Simulation summary

The (111) surface of L12 AuCu3 (Pm-3m) (6.5 Å film) was studied in DFT (PBEsol), where its calculated band-gap energy equals 0.0 eV. In the lab, bulk AuCu3 (Pm-3m) shows a band gap of 0 eV (a metal, no gap).
BVS4 (I-4) was studied in HSE06 hybrid DFT, where its calculated band-gap energy equals 1.5 eV.
Within HSE06@PBE, NaSb (P2_1/c) is found to have a calculated band-gap energy of 0.8 eV. As measured, it has a band gap of 0.82 eV.
Within r2SCAN meta-GGA, manganese selenite(1 0 0) surface (Pnma) (6.0 Å film) (remark: not the ground state) is found to have a calculated band-gap energy of 2.1 eV.
ordered PbSe0.5Te0.5(0 0 1) surface (P-1) (7.3 Å film) was studied in HSE06@PBE, where its calculated band-gap energy equals 0.7 eV. Measurements on bulk PbSe0.5Te0.5 (alloy, Fm-3m) find a band gap of 0.3 eV (300 K, optical gap).
Within MS2, CrReO4 (P-43m) is found to have a calculated band-gap energy of 0.0 eV.
ordered Ge0.5Si0.5O2 (P2_1) was studied in DFT (PBE), where its calculated band-gap energy equals 4.2 eV.
ordered Sc0.6In0.4N (C2/m) was studied in DFT-LDA, where its calculated band-gap energy equals 1.3 eV.
Within DFT (PBEsol), NaCl-type potassium iodide(0 0 1) surface (10.5 Å film) is found to have a calculated band-gap energy of 4.0 eV. As measured, bulk KI (rocksalt, Fm-3m) has a band gap of 6.0 eV.
The (11-20) surface of A-type Y2O3 (P-3m1) (7.3 Å film) was studied in HSE06@PBE, where its calculated band-gap energy equals 4.2 eV. Experiment gives bulk Y2O3 (Ia-3) a band gap of 5.6 eV (approximate value).
ordered AlAs0.6Sb0.4 (C2) was studied in r2SCAN meta-GGA, where its calculated band-gap energy equals 1.6 eV.
ordered Hg0.5Zn0.5S(11-20) surface (R3m) (7.9 Å film) was studied in HSE06@PBE, where its calculated band-gap energy equals 2.4 eV.
rutile titania(1 0 0) surface (P4_2/mnm) (9.2 Å film) was studied in rSCAN, where its calculated band-gap energy equals 2.8 eV. Experimentally, bulk TiO2 (rutile, P42/mnm) has a band gap of 3.0 eV.
Within PBE0@PBE, Rh2O3(II)-type indium(III) oxide(0 1 0) surface (8.3 Å film) is found to have a calculated band-gap energy of 2.4 eV. Experiment gives bulk In2O3 (bixbyite) a band gap of 2.7 eV (approximate, at zone centre, ARPES).
Fe3NiB4 (Pmn2_1) was studied in DFT (PBEsol), where its calculated band-gap energy equals 0.0 eV.
A sheet of TaSe2 (P63/mmc) (2 layers) was studied in optB88-vdW, where its calculated band-gap energy equals 0.0 eV. Experiment gives bulk TaSe2 (P63/mmc) a band gap of 0 eV (a metal, no gap).
Within HSE06@PBE, ordered GaAs0.5P0.5(0 1 0) surface (Cm) (5.9 Å film) is found to have a calculated band-gap energy of 1.6 eV. When bulk GaAs0.5P0.5 (alloy, F-43m) is measured, the band gap is 2.0 eV (300 K).
The (010) surface of W4Mo (Fmmm) (9.0 Å film) was studied in revPBE, where its calculated band-gap energy equals 0.0 eV.
Within HSEsol, a free-standing 2D crystal of ordered AlSe0.5S0.5 is found to have a calculated band-gap energy of 2.7 eV.
Within HSE06 hybrid DFT, ordered Mg0.5Zn0.5SiN2 (P2_1) is found to have a calculated band-gap energy of 4.9 eV.
ordered Li2ScTa0.5Nb0.5S4 (C2/m) was studied in rev-vdW-DF2, where its calculated band-gap energy equals 0.0 eV.
Within r2SCAN+D3(BJ), a free-standing 2D crystal of bismuth telluride iodide (P3m1) (3 layers) is found to have a calculated band-gap energy of 1.0 eV. Measurements on bulk BiTeI (trigonal polar layered, P3m1) find a band gap of 0.36 eV (optical spectroscopy).
The (010) surface of OsPtO4 (Cmmm) (12.9 Å film) was studied in RPBE, where its calculated band-gap energy equals 0.0 eV.
sodium thiophosphate (I-43m) was studied in DFT (PBEsol), where its calculated band-gap energy equals 2.1 eV. Experimentally, Na3PS4 (P-421c) has a band gap of 4.05 eV (powder, UV-vis diffuse reflectance).